Ga5AlP3As3 (space group Pm) by GFN1-xTB (tight binding) -> V/N 22.9 Å³ per atom
HfVN2 (space group Pmmm), -2.25% biaxial strain in the (001) plane by SevenNet-0 (machine-learned potential) -> V/N 10.2 Å³ per atom
GeSi5N8 (space group I-4), +1% biaxial strain in the (110) plane by PET-OMAD-S+D3(BJ) (machine-learned potential) -> V/N 9.9 Å³ per atom
SrCd2Sb2 (space group #164), under biaxial strain of +2.25% in the (10-10) plane by PET-OMat-S (machine-learned potential) -> V/N 32.4 Å³ per atom; vs measured: unstrained SrCd2Sb2 (P-3m1): volume 30.04 Å³/atom (diffraction)
Sn3SiC2 (space group #156) by rVV10 -> V/N 19.7 Å³ per atom
Sn2STe (space group #129), 3 GPa by DFT (LDA) -> V/N 25.7 Å³ per atom
Ge5Si7 (space group Cm), +1% biaxial strain in the (001) plane by GFN1-xTB (tight binding) -> V/N 23.2 Å³ per atom
Ba3ZrTi2Se9 (space group #99) by SevenNet-l3i5 (machine-learned potential) -> V/N 27.7 Å³ per atom
Na3AsS4 (space group P-421c) by DFT-PBE -> V/N 22.7 Å³ per atom
cuprite-type Ag2O by RPBE -> V/N 19.6 Å³ per atom; vs measured: volume 17.50 Å³/atom (diffraction)
SiGe (space group P-3m1) by DFT-PBE -> V/N 21.9 Å³ per atom
NaAuBr2 (space group #166) by PET-OMat-S (machine-learned potential) -> V/N 26.2 Å³ per atom
Sb2TaMoO8 (space group I-4) by DFT-PBE -> V/N 13.2 Å³ per atom
WN (space group #186) by SevenNet-0 (machine-learned potential) -> V/N 11.9 Å³ per atom; vs measured: WN (P-6m2): volume 10.23 Å³/atom (diffraction)
Cr3Pd5Pb2 (space group #166) by DFT-PBE -> V/N 17.1 Å³ per atom
Zr4CN3 (space group #65) by DFT-PBE -> V/N 12.4 Å³ per atom
Ta2Nb2C3 (space group #139) by DFT-PBEsol -> V/N 12.3 Å³ per atom
trigonal Te (space group #154), -1% strain applied along the [1-100] axis by r2SCAN+D4 -> V/N 34.4 Å³ per atom; vs measured: unstrained Te (P3121): volume 33.94 Å³/atom (diffraction)
HfSi (space group #65) by PET-OMat-S (machine-learned potential) (remark: doubtful: it relaxed to a cell whose proportions differ from the given one's by over 8%) -> V/N 17.8 Å³ per atom; vs measured: HfSi (Pnma): volume 16.97 Å³/atom (diffraction)
HfZrSnSiO8 (space group #47) by DFT-PBEsol -> V/N 11.4 Å³ per atom
PbSn4Se5 (space group #139), under biaxial strain of +1.2% in the (001) plane by DFT-PBE -> V/N 29.3 Å³ per atom
cubic BaTiO3 (space group #221), 1.5 GPa by DFT-PBEsol -> V/N 12.5 Å³ per atom; vs measured: BaTiO3 (Pm-3m) at ambient pressure: volume 13.14 Å³/atom (298 K, diffraction)
nitratine (NaNO3) (space group #167) by PBE+D3 -> V/N 12.6 Å³ per atom; vs measured: volume 12.69 Å³/atom (diffraction)
In2ClI (space group #38), +1.5% strain applied along the [010] axis by DFT (LDA) -> V/N 30.5 Å³ per atom